Calculated properties

| Compound | Space group | System | Theory | Volume [Å³/atom] | experiment |
|---|---|---|---|---|---|
| tetragonal SrLa$_2$AlN | P4/mmm | - | MACE-MPA-0 (machine-learned potential) | 26 | - |
| orthorhombic manganese telluride (MnTe) | Cmc2$_1$ | +1.2% isotropic strain within the (100) plane | r2SCAN | 32 | unstrained MnTe (P63/mmc): volume 24.89 Å³/atom (diffraction) |
| rhombohedral arsenic tritelluride | - | [0001] axis strained uniaxially by -1.5% | r2SCAN+D3(BJ) | 28 | unstrained As2Te3 (C2/m): volume 28.45 Å³/atom (diffraction) |
| orthorhombic SnGeO$_4$ | Cmmm | +1.5% isotropic strain within the (001) plane | r2SCAN | 11 | - |
| TaPt2Al | P4/mmm | - | HSE06 | 15 | - |
| hexagonal erbium dialuminide (ErAl$_2$) | P6/mmm | - | PBEsol | 20 | - |
| orthorhombic K$_2$Na$_2$MgZn$_3$P$_4$ | Fmm2 | - | GAM | 22 | - |
| cubic tungsten (W) | Pm$\bar{3}$n | -1.2% isotropic strain within the (110) plane | HSE06 | 16 | unstrained W (Pm-3n): volume 16.42 Å³/atom (diffraction) |
| rhombohedral manganese (Mn) | R$\bar{3}$m | pressurized to 10 GPa | CHGNet 0.3.0 (machine-learned potential) | 10 | Mn (I-43m) at ambient pressure: volume 12.20 Å³/atom (diffraction) |
| CaAuP | Cmcm | - | CAM-B3LYP | 21 | CaAuP (P63/mmc): volume 20.47 Å³/atom (diffraction) |
| tetragonal BaMg$_2$InGa | I4mm | - | HSE06 | 28 | - |
| cubic SnPo | F$\bar{4}$3m | - | PBEsol+SOC | 47 | - |